We ran PET-OMat-S (machine-learned potential) on CaCdSSe (space group Pmm2) and found that its V/N is 30.7 Å^3/atom.

We ran GGA-PBEsol on SnSi7C4Ge4 (space group P3m1) and found that its formation energy is 0.35 eV/atom.

When AlGaO3 (space group R3c) is calculated with GGA-PBE, the formation energy is -2.38 eV/atom.

When TiRuO3 (space group R3c) (under uniaxial strain of +2% in the [0001] direction, other dimensions fixed) is calculated with r2SCAN meta-GGA, the nearest-neighbor distance averaged over all atoms is 1.973 Å, the d_min(Ti–first shell) is 1.949 Å and the first-shell Ti bond distance (max.) is 2.129 Å.

We ran MACE-MPA-0+D3(BJ) (machine-learned potential) on In3GaN4 (space group P63mc) and found that its V/N is 14.6 Å^3/atom.

When CoNiSi4 (space group P4/nmm) is calculated with WC (remark: doubtful: it includes the strain energy of another functional's geometry), the formation energy is -0.51 eV/atom.

When tetragonal zirconia is calculated with GGA-PBEsol, the ΔE vs. fluorite phase is -20.77 meV atom⁻¹.

We ran MACE-MPA-0 (machine-learned potential) on Rh2S3 (space group R-3c) (at 1.5 GPa) (remark: without LO-TO splitting) and found that its highest optical phonon frequency at Γ is 313 cm⁻¹.

When a two-dimensional structure of Ti2MoS4Se2 is calculated with HSE06 hybrid DFT, the calculated minimum direct band gap is 0.340 eV.

We ran GFN1-xTB (tight binding) on GaAlP2 (space group Pmc2_1) (+1.2% uniaxial deformation along [001]) and found that its V/N is 22.1 Å^3/atom.

We ran GGA-PBE on FeCoNi2B4 (space group Cm) and found that its net magnetization is 0.16 μB/atom.

When InAlAsSb (space group P-4m2) is calculated with GGA-PBEsol (remark: without LO-TO splitting), the highest optical phonon frequency at Γ is 330 cm⁻¹.

When cubic cesium thallium trichloride (space group Fm-3m) is calculated with SevenNet-l3i5 (machine-learned potential), the V/N is 36.6 Å^3/atom.

We ran GGA-PBEsol on blue gold (AuIn2) and found that its V/N is 23.6 Å^3/atom. When it is measured, the volume is 22.91 Å³/atom (diffraction).

When rock-salt LiCl (space group Fm-3m) is calculated with MACE-MPA-0 (machine-learned potential), the V/N is 17.4 Å^3/atom. Experimentally, it has a volume of 17.00 Å³/atom (diffraction).

When β-tridymite SiO2 (space group P63/mmc) is calculated with GLLB-SC (remark: doubtful), the mh* (harmonic average over directions) is 1.593 m₀.